DD-r²SCANH run on CoSi3P3 (space group Cm, No. 8) finished: theoretical band gap = 1.1 eV [experiment: CoSi3P3 (P21): band gap = 1.46 eV (powder, diffuse reflectance)]